Calculated properties

crystal & space group & theory & cell volume per atom [Å^3/atom] & observed \\
\hline
Mn3ZnN & Pm-3m, no. 221 & MACE-MPA-0 (machine-learned potential) & 11.1 & - \\
Al2PO5 & P-1 & SevenNet-l3i5+D3(BJ) (machine-learned potential) & 9.9 & - \\
Fe2CoPd & P4/mmm, no. 123 & DFT-LDA & 11.7 & - \\
TaMo2SnSe8 & P-6m2 & DFT-LDA & 20.8 & - \\
CaPtGa & Pnma, no. 62 & DFT (PBEsol) & 19.4 & volume = 20.14 Å³/atom (diffraction) \\
Se (elemental selenium) & C2, no. 5 & DFT (PBE) & 29.9 & Se (P21/c): volume = 29.25 Å³/atom (150 K, diffraction) \\
Sc5InN6 & C2/m, no. 12 & MACE-MPA-0+D3(BJ) (machine-learned potential) & 11.4 & - \\
rock-salt HfC & Fm-3m & DFT (PBE) & 12.6 & - \\
HfZr2CN2 & Imm2, no. 44 & DFT (PBEsol) & 12.0 & - \\
Sc2InN3 & Immm, no. 71 & DFT (PBEsol) & 11.6 & - \\
K2S & Fm-3m & DFT (PBE) & 34.7 & volume = 33.65 Å³/atom (diffraction) \\
zinc-blende InSb & F-43m & DFT (PBE) & 36.6 & volume = 33.85 Å³/atom (diffraction) \\
rhombohedral moly disulfide & - & PBE+rVV10L & 18.2 & volume = 17.61 Å³/atom (diffraction) \\
SnSiC2 & R3m, no. 160 & DFT (PBE) & 13.4 & - \\
InGa3Se4 & Pm, no. 6 & PET-OMat-S+D3(BJ) (machine-learned potential) & 25.6 & - \\
Si2AsP3O14 & P1, no. 1 & DFT (PBE) & 10.1 & - \\